DFT results

Cd4SnO5 (cadmium tin oxide) (space group #79)
functional: hybrid DFT (HSE06)
computed smallest direct gap: 2.567 eV

cesium tellurium bromide (Cs2TeBr6) (space group #225), using the Cs2TeI6 cell parameters
functional: DD-r2SCANH
computed bandgap energy: 4.3 eV

intermetallic Ni5Mn3 (space group #139)
functional: DFT (PBEsol)
volumetric mass density: 8.393 g/cc
mean nearest-neighbor separation: 2.426 Å
lattice parameter along the a axis: 4.020 Å
unit-cell edge length c: 11.22 Å
mean distance between the nickel site and the 8 closest atoms: 2.452 Å

Cu2Se (space group Cmcm)
functional: DFT (PBEsol)
volume per atom: 17 A^3/atom
observed: Cu2Se (F-43m): volume = 16.60 Å³/atom (diffraction)